Simulation summary

TaNb<sub>2</sub>TiC<sub>4</sub> (P3m1) was studied in r²SCAN (remark: doubtful), where its density of electronic states g(E) within roughly 0.2 eV on either side of the Fermi level equals 0.444 states/eV per atom.
Li2Sr2BrCl5 (P1) was studied in AM05, where its theoretical band gap E<sub>g</sub> equals 5.17 eV.
Within r2SCAN+rVV10, KLiAl2Si2 (P4mm) is found to have a theoretical band gap E<sub>g</sub> of 0.00 eV.
Within LDA, BaLiSn (P6<sub>3</sub>/mmc) is found to have a density of electronic states g(E) within roughly 0.2 eV on either side of the Fermi level of 1.277 states/eV per atom.
ScAlCO (P6<sub>3</sub>mc) was studied in GGA-PBEsol, where its lowest zone-centre optic mode frequency (negative when imaginary) equals 121.4 1/cm, its mean κ<sub>lat</sub> (T = 300 K) equals 25.80 W/m·K, its 300 K lattice thermal conductivity (LTC) transverse to the c axis equals 27.49 W/m·K, its κ<sub>ph</sub> ∥ c at 300 K equals 22.43 W/m·K and its directionally averaged lattice thermal conductivity at 300 K without isotope scattering equals 25.82 W/m·K.
Ag<sub>2</sub>TeI<sub>4</sub> (I4/m) was studied in EV93, where its ε<sub>∞</sub> (isotropic average) equals 5.894 and its isotropically averaged refractive index n(λ → ∞) equals 2.428.
Within HSE, CaPt<sub>3</sub>B (P4mm) is found to have a lowest zone-centre optic mode frequency (negative when imaginary) of 91.59 1/cm.
Within r²SCAN, Na<sub>2</sub>InGaH<sub>4</sub> (Amm2) (+2.4% [001] uniaxial strain) is found to have a lowest zone-centre optic mode frequency (negative when imaginary) of -43.55 1/cm.
Within r²SCAN, Cd<sub>2</sub>Hg<sub>2</sub>ZnSTe<sub>4</sub> (Cm) is found to have an electron effective mass of 0.05 mₑ.
Hg<sub>6</sub>SSe<sub>2</sub>Te<sub>3</sub> (P3m1) was studied in PET-OMAD-S (machine-learned potential) (remark: without LO-TO splitting), where its top zone-centre optical mode equals 237 1/cm.
Within r²SCAN, Al1 As3 Ga2 In1 Sb1 (Amm2) (+3% biaxial strain parallel to (001)) is found to have an a-axis length of 4.283 Å, a unit-cell edge length b of 8.618 Å, a unit-cell edge length c of 11.49 Å, a ρ of 4.915 g cm⁻³, a nearest-neighbor distance averaged over all atoms of 2.558 Å and a distance from indium to the closest atom in its first coordination shell of 2.620 Å.
Within MACE-MPA-0 (machine-learned potential), NaLuSe<sub>2</sub> (R-3m) is found to have a lowest zone-centre optic mode frequency (negative when imaginary) of 109.8 1/cm.
Within rev-vdW-DF2, β-gallium selenide (P6<sub>3</sub>/mmc) is found to have a theoretical minimum vertical band gap of 0.708 eV. In experiments on GaSe (P63/mmc), the smallest direct gap is 1.97 eV (powder, diffuse reflectance).
Within GW (G0W0@r2SCAN), ordered Mg<sub>0.2</sub>Cd<sub>0.8</sub>Se (R3m) is found to have a theoretical minimum vertical band gap of 1.841 eV.
SrPb2Bi (P4/mmm) was studied in GGA-PBEsol, where its cell volume per atom equals 30.6 Å^3/atom.
Within GGA-PBEsol, half-Heusler TiPdGe is found to have a maximum phonon frequency at Γ (simulation cell) of 271.2 1/cm.
MgHfF<sub>6</sub> (Fm-3m) was studied in LDA (remark: doubtful), where its direction-averaged hole mass m<sub>h</sub> (harmonic mean) equals 3.266 mₑ.
ZrTiPbN2 (Cmcm) was studied in PBEsol+SOC, where its theoretical band gap E<sub>g</sub> equals 0.00 eV.
LaPd<sub>2</sub>Cd (R-3m) was studied in HSE, where its density of electronic states g(E) within roughly 0.2 eV on either side of the Fermi level equals 0.455 states/eV per atom, its average Fermi velocity equals 5.364 10⁵ m/s, its modulus of rigidity (Hill average) equals 26.87 GPa, its E<sub>Hill</sub> equals 71.90 GPa, its elastic stiffness coefficient c<sub>11</sub> equals 121.2 GPa and its elastic stiffness coefficient c<sub>12</sub> equals 66.46 GPa.
HfGaSe (P4/nmm) was studied in r²SCAN, where its density of electronic states g(E) within roughly 0.2 eV on either side of the Fermi level equals 0.413 states/eV per atom, its intraband plasma frequency ω<sub>p</sub> (isotropic average) equals 4.792 eV, its ħω_p,ab equals 5.794 eV, its intraband plasma frequency ω<sub>p</sub> (E ∥ c) equals 1.318 eV, its direction-averaged ρλ equals 16.22 10⁻¹⁶ Ω m² and its basal-plane ρλ equals 11.51 10⁻¹⁶ Ω m².
chalcopyrite-type zinc tin antimonide (-2% [110] uniaxial strain) was studied in PET-MAD-S 1.6+D3(BJ) (machine-learned potential), where its cell volume per atom equals 30.5 Å^3/atom.
Within GGA-PBEsol, Ti<sub>2</sub>IrCo<sub>5</sub> (Amm2) is found to have a cell volume per atom of 11.6 Å^3/atom.
Fr<sub>2</sub>PI<sub>4</sub>Br (I4mm) was studied in GGA-PBEsol, where its E<sub>form</sub> equals -1.02 eV atom⁻¹.
Within PET-MAD-S 1.6+D3(BJ) (machine-learned potential), 1T-SnSe2 (P-3m1) (+2% uniaxial strain along [0001]) is found to have a cell volume per atom of 26.5 Å^3/atom. When unstrained SnSe2 (P-3m1) is measured, the volume is 25.73 Å³/atom (diffraction).